At the GGA-PBE level, hexagonal CoNi in P63/mmc shows a volume of 10.9 Å³ per atom.
At the GGA-PBE level, tetragonal YRu2Ge2 in I4/mmm shows a volume of 18.0 Å³ per atom. In the lab, it shows a volume of 17.56 Å³/atom (diffraction).
According to r²SCAN, cubic HoIn in Pm-3m has a formation energy of -0.58 eV per atom.
At the r²SCAN+U level, rhombohedral Mg2Fe3CrO8 in R-3m shows a theoretical density of 4.38 g/cm³ and a formation energy ΔE_cp relative to the most competing phases of 28 meV/atom.
According to r²SCAN, Cu3Au-type Pt3Sn has a shear modulus μ of 64 GPa and an elastic modulus (E) of 176 GPa.
According to r²SCAN, tetragonal VCuZn2Ga2 in P4/nmm has a shear modulus μ of 73 GPa and an elastic modulus (E) of 184 GPa.
According to r²SCAN+rVV10, orthorhombic CaY2ThTe6 in Fdd2 has a volume of 36.0 Å³ per atom.
According to GGA-PBE, cubic HfOSe in P213 has a volume of 16.6 Å³ per atom.